DFT results

At the WC level, KInI₃ in R3, rhombohedral shows a volume of 42.9 Å³/atom.
According to PBEsol, LuAu₂ in P6/mmm, hexagonal (uniaxial strain ε = +1.2% along [0001]) has a volume of 20.1 Å³/atom.
According to SevenNet-l3i5 (machine-learned potential), Cu2HgSiSeS2Te in Cm (+3% uniaxial strain along [001]) has a volume of 23.0 Å³/atom.
At the PBEsol level, TiNiAl6 in C2/m (at 5 GPa) shows a volume of 14.2 Å³/atom.
At the PBEsol level, Au2CuAlTe4 in Aem2 shows a volume of 28.2 Å³/atom.
According to CHGNet 0.3.0 (machine-learned potential), CrB-type scandium monosilicide (at 2 GPa) has a volume of 17.8 Å³/atom.
In the lab, unstrained SnO2 (P42/mnm) shows a volume of 11.91 Å³/atom (diffraction). At the AM05 level, cassiterite (tin dioxide) (biaxially strained by +1.5% in the (100) plane) shows a volume of 12.4 Å³/atom.
At the PBEsol level, Pb₃HgTe₄ in P4̄3m, cubic shows a volume of 43.3 Å³/atom.
As measured, MoCo3 (P63/mmc) has a volume of 11.69 Å³/atom (diffraction). At the SevenNet-0 (machine-learned potential) level, D019 MoCo₃ shows a volume of 11.6 Å³/atom.
According to PET-OMat-S (machine-learned potential), MoFeB₂ in Pnma, orthorhombic has a volume of 9.2 Å³/atom.
According to PBEsol, Ta₂VPd₉ in P4/mmm, tetragonal has a volume of 14.8 Å³/atom.
At the PBEsol level, Tl₂PbGe₂Te₄ in C2/m, monoclinic shows a volume of 30.4 Å³/atom.
According to r²SCAN+rVV10, Pt₁₀GaPb in Pmmm, orthorhombic has a volume of 15.6 Å³/atom.
According to PET-OMAD-S+D3(BJ) (machine-learned potential), Al8Sb7As in Fmm2 has a volume of 27.4 Å³/atom.
At the HSE06+D3(BJ) level, KSbCl₄ in C2/m, monoclinic shows a volume of 28.7 Å³/atom.
At the PBEsol level, Eu₃Mg₄Y in P4/mmm, tetragonal shows a volume of 29.4 Å³/atom.
At the r2SCAN level, In3AlN3Sb in Pm shows a volume of 19.3 Å³/atom.
At the PBEsol level, Rh₂Al₃ in P3̄m1, trigonal shows a volume of 15.2 Å³/atom.
At the PBEsol level, CoNi₂InSb in P6̄m2, hexagonal shows a volume of 15.1 Å³/atom.
At the PET-OMAD-S (machine-learned potential) level, MgZr₄N₅ in Immm, orthorhombic shows a volume of 11.5 Å³/atom.
According to r²SCAN+SOC, NbW₄PtAl₂ in Pm, monoclinic has a volume of 15.7 Å³/atom.
At the r2SCAN level, La₂CoPtGa₄Al₈ in I4/mmm, tetragonal shows a volume of 18.4 Å³/atom.
According to r2SCAN, PdAu in R3̄m, rhombohedral (biaxially strained by +3% in the (112̄0) plane) has a volume of 16.8 Å³/atom.
In the lab, unstrained C6H6 (P21/c) shows a volume of 8.37 Å³/atom (120 K, diffraction). At the r²SCAN+D3(BJ) level, monoclinic benzene (C₆H₆) in P2₁/c, monoclinic (biaxially strained by +3% in the (001) plane) shows a volume of 9.5 Å³/atom.